DFT results

Compound, Symmetry, System, Theory, Remark, Result, measured
monoclinic Ga3N2Y7, #10, -, r2SCAN, -, lattice constant a 4.762 Å; lattice constant b 4.621 Å; lattice constant c 12.16 Å, -
Au6Cu3Ga2, P-1, "(100) surface, 9.1 Å film", HSE06, -, work function 4.63 eV, -
cubic AlCo2Ta, #225, "Re-on-Ta substitution, 1 in 8", SOGGA11, doubtful: it includes the strain energy of another functional's geometry, substitution energy 1.60 eV, -
tetragonal Al3La2Zn5, #115, "neutral missing La atom, 40-atom cell, from the pure elements", HSE06, doubtful: it includes the strain energy of another functional's geometry, defect formation energy 4.39 eV, -
Y2Cu2Ga, Immm, -, r²SCAN+SOC, doubtful: it includes the strain energy of another functional's geometry, energy of formation -0.43 eV per atom, -
monoclinic O3S, #14, -, r²SCAN+D3(BJ), -, lattice constant b 4.045 Å; β of the conventional cell 110.0 °, "a = 6.2, b = 4.06, c = 9.31 Å (X-ray diffraction, on the paper's own axes)"
monoclinic Pt3S3Se5V, #8, "atomically thin sheet, 2 layers", HSE06+D3(BJ), -, largest spin moment on one atom 1.234 μB, -
monoclinic S2Y, #12, -, PBEsol, -, transverse speed of sound in a polycrystal 2.816 km/s; elastic Debye temperature 334.6 K, -
orthorhombic Cd3Hg2Se5, #44, "Cl-on-Se substitution (site 1 of 3), 10% Cl", HSE06, -, computed widest gap near the Fermi level 0.675 eV; computed gap between filled and empty levels 0.000 eV, -
tetragonal Al2MoTa3W2, #107, -, MACE-MPA-0 (machine-learned potential), -, energy of formation -0.11 eV per atom, -
(010)-oriented orthorhombic Rh5Sn surface, #65, 11.6 Å film, r2SCAN, -, density of states within about 0.2 eV of the Fermi level 1.231 states/eV per atom, -
hexagonal Ag2BaSn3, #191, "neutral missing Ag atom, 36-atom cell", WC, -, density of states within about 0.4 eV of the Fermi level 0.394 states/eV per atom, -
CaZnSbH, R-3m, "(11-20) surface, 6.5 Å film", TM, -, electron affinity 3.52 eV, -
(010)-oriented monoclinic Sb2Se3 surface, #11, 6.0 Å film, LDA, doubtful: it includes the strain energy of another functional's geometry, surface energy 0.52 J/m², -
hexagonal BrCl2Rb, #194, -, r2SCAN, -, lattice constant a 5.343 Å; lattice constant c 14.56 Å, -
orthorhombic Au2CuPd5, #55, -, r2SCAN, -, density of states within about 0.4 eV of the Fermi level 0.981 states/eV per atom, -